First-principles data

Formula & Space group & System & Theory & Remark & Result & lab value \\
\hline
CdSiCS & P3m1 & - & GGA-PBE & - & formation energy 0.1 eV per atom & - \\
Na2PO8Cl & P3 & +1.5% uniaxial strain along [0001] & RPBE & doubtful: it relaxed to a cell whose proportions differ from the given one's by over 8% & energy relative to the unstrained cell 0.283 meV/atom; uniaxial stress, positive in tension 0.291 GPa & - \\
ordered Si$_{3.5}$Ge$_{1.5}$C$_2$ & Imm2, #44 & under biaxial strain of +3% in the (001) plane, other dimensions fixed & GGA-PBEsol & - & density of states within about 0.4 eV of the Fermi level 0.147 states/eV per atom; energy relative to the unstrained cell 22.18 meV/atom; mean in-plane stress, positive in tension 7.893 GPa & - \\
Sn$_5$Ge$_7$ & P3, #143 & - & DFT-LDA & doubtful: it includes the strain energy of another functional's geometry & formation energy 0.1 eV per atom & - \\
Ga$_5$P$_2$As$_2$Sb & I$\bar{4}$m2, #119 & - & GFN1-xTB (tight binding) & - & shear modulus (Hill average) 29.72 GPa; Young's modulus (Hill average) 76.78 GPa; elastic constant C11 107.9 GPa; elastic constant C12 29.71 GPa; elastic constant C13 46.84 GPa; elastic constant C33 90.22 GPa & - \\
NbSi$_3$C$_4$ & P3m1, #156 & - & GGA-PBEsol & - & formation energy 0.0 eV per atom & - \\
AlCu & R$\bar{3}$m, #166 & - & GGA-PBE & - & volume 14 Å³ per atom & AlCu (C2/m): volume 14.03 Å³/atom (diffraction) \\
Sr2TiZrO6 & P4/mmm & - & GGA-PBE & doubtful: it includes the strain energy of another functional's geometry & formation energy -3.3 eV per atom & - \\
KAlO2 & Fd-3m & - & HSE06@PBE & - & theoretical smallest direct gap 4.611 eV & - \\
In$_2$AuSn & P3m1, #156 & - & GGA-PBEsol & doubtful: it includes the strain energy of another functional's geometry & formation energy 0.0 eV per atom & - \\
Cd2SSe & P-6m2 & - & PBEsol+D3 & - & volume 21 Å³ per atom & - \\
A15 Mo$_3$Pt & - & +1% biaxial strain parallel to (111) & GGA-PBE & - & energy relative to the unstrained cell 2.015 meV/atom; mean in-plane stress, positive in tension 2.214 GPa & - \\
Si$_2$SeCTe$_5$ & P3m1, #156 & - & rev-vdW-DF2 & - & volume 25 Å³ per atom & - \\
PtAgCuAl & Pmmm & at 9 GPa & PET-MAD-S 1.6 (machine-learned potential) & - & volume 14 Å³ per atom & - \\
Mg2HgZn2Te5 & Cm & R3m order with 0% unlike pairs & GGA-PBE & - & lattice constant a 7.849 Å; lattice constant b 4.532 Å; lattice constant c 18.71 Å; density 5.131 g/cm³; mean distance to the nearest neighbour 2.749 Å & - \\
ordered NbAs$_{0.5}$P$_{0.5}$ & Imm2, #44 & under biaxial strain of +2% in the (001) plane, other dimensions fixed & RPBE & doubtful & density of states within about 0.2 eV of the Fermi level 0.211 states/eV per atom & - \\
SnRuSe4 & Cmmm & - & r²SCAN & doubtful: it includes the strain energy of another functional's geometry & formation energy -0.1 eV per atom & - \\
In2Ga2PSb3 & P3m1 & - & PET-OMAD-S (machine-learned potential) & - & shear modulus (Hill average) 24.29 GPa; Young's modulus (Hill average) 62.55 GPa; elastic constant C11 81.21 GPa; elastic constant C12 37.03 GPa; elastic constant C13 25.45 GPa; elastic constant C33 104.2 GPa & - \\
CuAl3 & P4/mmm & - & PBE+D3(BJ) & - & density of states within about 0.2 eV of the Fermi level 0.292 states/eV per atom; mean Fermi velocity 11.05 10⁵ m/s; energy relative to the P-3m1 structure -67.55 meV/atom & - \\
Cs2PbPBr & Cmmm & - & DFT-LDA & - & volume 38 Å³ per atom & - \\
Mo3Mn3B8 & Pmm2 & - & GGA-PBE & - & lattice constant a 3.030 Å; lattice constant b 3.102 Å; lattice constant c 13.16 Å & - \\
SnGe & I-4m2 & +2% uniaxial strain along [110] & GGA-PBEsol & - & density of states at the Fermi level 0.444 states/eV per atom; mean Fermi velocity 12.69 10⁵ m/s; energy relative to the unstrained cell 3.238 meV/atom; uniaxial stress, positive in tension 2.180 GPa & - \\
Mg$_3$Cd$_4$HgSe$_8$ & Pm, #6 & - & revPBE+D3 & - & electron effective mass 0.12 electron masses & - \\
SbB$_2$N$_3$ & P6$_3$/mmc, #194 & - & GGA-PBEsol & - & density of states within about 0.4 eV of the Fermi level 0.398 states/eV per atom & - \\